Within DFT (r2SCAN), Ge₂SSe₃ in No. 5 is found to have a theoretical maximum bandgap in the neighbourhood of the Fermi energy of 2.119 eV and a theoretical energy gap between occupied and unoccupied states of 2.119 eV. Within DFT-PBEsol, a (100)-oriented surface of InGaAlAs₃ in No. 44 (film thickness 6.2 Å) (remark: doubtful: the gap is so narrow that the bands may be crossed or inverted) is found to have a theoretical direct gap Eg,dir of 0.691 eV. PtNiCuZn in No. 25 was studied in PET-OMat-S (machine-learned potential), where its lowest Γ-point phonon frequency excluding acoustic modes (imaginary reported as negative) equals 95.25 cm^-1. Within RPBE, the (110) surface of Fe4Ni3 in C2/m (11.8 Å film) is found to have a work function Φ of 4.12 eV. Within MACE-MPA-0 (machine-learned potential), a vanadium substitutional on titanium (site 2 of 2) in HfTi₃Si₈ in No. 21 (substituted fraction x = 1/6) is found to have a substitution energy of 0.46 eV. Within DFT-PBEsol, a (100)-oriented surface of chromium(III) tantalate in No. 31 (film thickness 9.1 Å) is found to have a magnetization M of 0.50 μB/atom. Within DFT-PBEsol, Re₂SiGe in No. 4 is found to have an a-axis lattice constant of 4.824 Å, a length of lattice vector b of 4.824 Å, a c of 4.831 Å, a density of 13.98 g/cm3, an avg. NN distance rNN of 2.425 Å and a β (conventional cell) of 90.83 deg. A (112̄0)-oriented surface of In₂PSb in No. 160 (film thickness 6.7 Å) was studied in DFT-PBE, where its conduction band minimum below the vacuum level equals 4.41 eV. A (100)-oriented surface of KLaHf₂O₆ in No. 121 (film thickness 11.4 Å) was studied in HSE06@PBE, where its ionisation energy equals 7.09 eV. A neutral missing tellurium atom (site 4 of 5) in Sb₆SeTe₈ in No. 8 (30-atom supercell, elemental reference states) was studied in r²SCAN+D3(BJ), where its defect formation energy equals 1.58 eV. In experiments on CuInTe2 (I-42d), the volume is 29.33 Å³/atom (diffraction). Within DFT-PBEsol, chalcopyrite copper indium ditelluride is found to have a cell volume per atom of 29.7 A^3/atom. A neutral missing aluminum atom (site 2 of 2) in GaAl₂BAs₄ in No. 8 (32-atom supercell) was studied in WC, where its maximum local spin moment equals 0.413 Bohr magnetons. Fe₃Pt₂Pd₃Ni₄ in No. 10 was studied in DFT-PBEsol, where its electronic density of states near the Fermi level (within about 0.4 eV) equals 0.912 states/eV per atom, its spin polarization near the Fermi level equals -52.65 % and its maximum local spin moment equals 3.097 Bohr magnetons. A tantalum substitutional on titanium in Ti₂WAl₉ in No. 123 (substituted fraction x = 1/4) was studied in DFT-PBEsol, where its substitution energy equals 0.89 eV. A (112̄0)-oriented surface of CoNiSi₄ in No. 166 (film thickness 5.7 Å) was studied in DFT (r2SCAN), where its surface energy σ equals 1.81 J/m². A neutral missing selenium atom (site 3 of 3) in HfZrSe₃Te in No. 156 (24-atom supercell) was studied in rev-vdW-DF2, where its electronic density of states near the Fermi level (within about 0.4 eV) equals 0.445 states/eV per atom. TiGe₂O₆ in No. 21 was studied in rigid-ion Morse (force field), where its maximum phonon frequency at Γ (simulation cell) equals 1039 cm^-1. Within DFT-PBEsol, CaV2As2 in P-3m1 (remark: doubtful: it includes the strain energy of another functional's geometry) is found to have an E_form of -0.55 eV atom⁻¹. Within DFT (r2SCAN), a (111)-oriented surface of palladium ditelluride in No. 205 (film thickness 11.4 Å) is found to have a surface energy σ of 0.51 J/m². Within DFT-PBE, LaGe₂TaO₈ in No. 119 is found to have an isotropic shear modulus μ (Hill approximation) of 61.77 GPa, a Young's modulus (Voigt–Reuss–Hill average) of 164.3 GPa, a second-order elastic constant C11 of 285.4 GPa, a second-order elastic constant C12 of 49.77 GPa, a second-order elastic constant C13 of 108.5 GPa and a second-order elastic constant C33 of 387.2 GPa. The (11-20) surface of MoP in P-6m2 (9.7 Å film) was studied in DFT (LDA) (remark: doubtful: it includes the strain energy of another functional's geometry), where its surface energy σ equals 2.92 J/m². Within PET-OMat-S (machine-learned potential), EuAl₂Si₂ in No. 164 is found to have an E_form of -0.36 eV atom⁻¹. P substituting for Si (site 2 of 5) in SnSi5 in P3m1 (1 in 20) was studied in MACE-MPA-0 (machine-learned potential), where its substitution energy equals 0.10 eV. FePtNi in No. 156 was studied in DFT-PBEsol, where its polycrystalline longitudinal sound velocity equals 5.164 km/s, its vt (polycrystal) equals 2.706 km/s and its elastic-constant Debye temperature TD equals 387.4 K.